At the r2SCANh level, Ag2CdSnSTe3 [Cm] (-1% uniaxial strain along [010]) shows a theoretical bandgap energy of 0.7 eV.
At the GGA-PBEsol level, GeMoSi₃W [Cm, No. 8] shows an intrinsic resistivity at 300 K of 14 uOhm cm.
According to PET-OMat-S (machine-learned potential), Au2Nb3 [I4/mmm] (at 3 GPa) (remark: without LO-TO splitting) has an ω_max(Γ) of 203 1/cm.
According to HSE06, BaRuAs [P4/nmm] has a bulk modulus B of 34 GPa.
According to RPA@r2SCAN, AgAlTi [P6₃/mmc, No. 194] has an E_form of -0.2 eV atom⁻¹.
At the r²SCAN level, CuHfRuSi₂ [I4̄m2, No. 119] ((001) biaxial strain, ε∥ = +2.25%, ε⊥ = 0) shows a lowest optical-branch frequency at the BZ center (negative for an imaginary mode) of 99.69 1/cm.
According to AM05, Ti2ZnN [P63/mmc] (+1% biaxial strain in the (0001) plane) has a V/N of 13 A^3/atom.
At the HSE12s level, Sn3Si6C [Imm2] (+3% biaxial strain in the (001) plane, other dimensions held) shows a theoretical bandgap energy of 0.0 eV.
According to rev-vdW-DF2, body-centered cubic F₆S has a lowest optical-branch frequency at the BZ center (negative for an imaginary mode) of -40.19 1/cm.
According to r²SCAN, HfPt₉Ti₂ [P3̄m1, No. 164] has a DOS near EF (about ±0.4 eV) of 0.540 states/eV per atom, an ω_max(Γ) of the simulation cell of 219.6 1/cm and an alloy formation enthalpy from the Pm3̄m parent compounds TiPt₃ and HfPt₃ of 7.897 meV/atom.
At the GFN1-xTB (tight binding) level, As₃Ga₂In₂Sb [P3m1, No. 156] (+0.5% equibiaxial strain in (0001)) shows a total energy per atom referenced to zero strain of 0.377 meV/atom and a mean in-plane stress (negative in compression) of 0.451 GPa.
According to LDA, Ir₃Nb [Pm3̄m, No. 221] (+1% uniaxial strain parallel to [111]) has a DOS near EF (about ±0.2 eV) of 0.411 states/eV per atom and a Fermi velocity averaged over the Fermi surface of 5.988 10⁵ m/s.
According to PBE0, AgAsSc₂Se₂ [I4̄m2, No. 119] (at the lattice parameters of AgGa₂AsSe₂) has a theoretical Eg (direct) of 2.705 eV.
According to GGA-PBEsol, RbNa2OCl [P4/mbm] has a bulk modulus B of 21 GPa.
According to LAK, Ag₃Hf₂TiZr₆ [Cmmm, No. 65] (remark: doubtful: it includes the strain energy of another functional's geometry) has an E_form of 0.0 eV atom⁻¹.
According to HISS, Co₃NiRh₂Ti₂ [Fmmm, No. 69] (+2.4% axial strain along [001] at fixed cross-section) has a DOS near EF (about ±0.2 eV) of 0.253 states/eV per atom, a total energy per atom referenced to zero strain of 7.764 meV/atom and a uniaxial stress (tension positive) of 8.493 GPa.
According to GGA-PBEsol, scheelite-type AgO₄Tc has a theoretical bandgap energy of 1.4 eV.
At the HSE06 level, LaNiO₄ [P1̄, No. 2] (+2% uniaxial strain parallel to [001]) shows a total magnetic moment per atom of 0.2 Bohr magnetons per atom.
At the HSEsol+SOC level, Sc₆SiSn₂Te₃ [C2/m, No. 12] (under 2 GPa) shows a V/N of 23 A^3/atom.
According to HISS, MnCuZn6 [P4/mmm] has a V/N of 14 A^3/atom.
At the GGA-PBEsol level, Mo₄Ru₃W [I4/mmm, No. 139] shows a V/N of 15 A^3/atom.
At the MACE-MPA-0 (machine-learned potential) level, PdFeOTe [P4/nmm] (at 3 GPa) (remark: doubtful: this method may have relaxed the cell to another structure than the given one) shows a V/N of 17 A^3/atom.
At the SCAN level, L12 Au₃Cu shows a V/N of 16 A^3/atom. Experiment gives it a volume of 17.07 Å³/atom (diffraction).
At the HSE06 level, BeCuGaS₃ [Cm, No. 8] (at the lattice parameters of BeCuGaSe₃) shows a mean distance to the closest neighbouring atom of 2.252 Å and a ⟨d⟩ from the S site to its 4 NNs of 2.372 Å.
According to HSE06, As₂Na₄Zn [R3̄m, No. 166] (-2.4% equibiaxial strain in (0001)) has a lattice parameter a of 4.985 Å, a unit cell dimension c of 25.49 Å, a mass per unit volume of 2.789 g/cm³, a mean distance to the closest neighbouring atom of 2.685 Å, a smallest first-neighbour distance of arsenic of 2.301 Å and a longest center-to-vertex distance in the As coordination polyhedron of 2.301 Å.
At the rVV10 level, ReNb2S2Se4 [P3m1] shows an E_form of -0.6 eV atom⁻¹.
According to HISS, Ga₂Se₂SrTe₂ [Cccm, No. 66] has a V/N of 30 A^3/atom.
According to r²SCAN, Ga6AsP2Sb3 [C2/m] (remark: without LO-TO splitting) has an ω_max(Γ) of 256 1/cm.
At the r²SCAN level, ScInPbBr6 [P312] shows a directionally averaged hole effective mass (harmonic mean) of 1.549 m0.
At the PBEsol+U level, AlO₄V [F4̄3m, No. 216] (remark: doubtful) shows a directionally averaged hole effective mass (harmonic mean) of 1.800 m0.
At the r²SCAN level, HfPd₂Pt [P4/mmm, No. 123] (remark: without LO-TO splitting) shows an ω_max(Γ) of 198 1/cm.
According to SG4, Mg9InSi2 [P4/mmm] has a V/N of 20 A^3/atom.